DFT results

HSE06 predicts that BaCaMg4As4 (Cmme) has a volume of 24.5 Å³/atom.

PBEsol gives Zn2BaCs2S4 (C2/m) a volume of 29.0 Å³/atom.

PBEsol predicts that Ir7Cu (Fm-3m) (under biaxial strain of -3% in the (001) plane) has a volume of 13.4 Å³/atom.

PBEsol predicts that AlB4P4Sb (Imm2) has a volume of 14.3 Å³/atom.

revTPSS gives ZrHf4BN4 (I4/m) a volume of 12.0 Å³/atom.

r²SCAN gives ordered Mg0.5Hg0.5S (Cm) (under biaxial strain of -2% in the (001) plane) a volume of 23.9 Å³/atom.

LDA predicts that rhombohedral aluminum carbide has a volume of 11.3 Å³/atom. When it is measured, the volume is 11.42 Å³/atom (diffraction).

HSE06 gives Zn3PbS2Se2 (Pmm2) a volume of 24.8 Å³/atom.

PBEsol predicts that willemite-II silicon nitride (I-43d) has a volume of 9.6 Å³/atom. In experiments on Si3N4 (P63/m), the volume is 10.42 Å³/atom (diffraction).

r²SCAN gives NbHf4C3N2 (R-3m) a volume of 11.8 Å³/atom.

PBEsol gives WMg4Te3O16 (C2) (under biaxial strain of -1% in the (001) plane) a volume of 10.9 Å³/atom.

r²SCAN+D3(BJ) gives mercurous fluoride (I4/mmm) (under 1.5 GPa pressure) a volume of 17.5 Å³/atom. Measurements on HgF (I4/mmm) at ambient pressure find a volume of 18.25 Å³/atom (diffraction).

MEAM (force field) gives Co4Fe3Ni (P-4m2) a volume of 11.4 Å³/atom.

HSE06 predicts that Zn3BeSe4 (P-43m) (+1.5% [001] uniaxial strain) has a volume of 21.6 Å³/atom.

PBEsol predicts that Sn2Ge3Se2Te3 (R-3m) has a volume of 25.9 Å³/atom.

r²SCAN predicts that W2Zr2N3 (C2/m) (+0.8% [100] uniaxial strain) has a volume of 12.4 Å³/atom.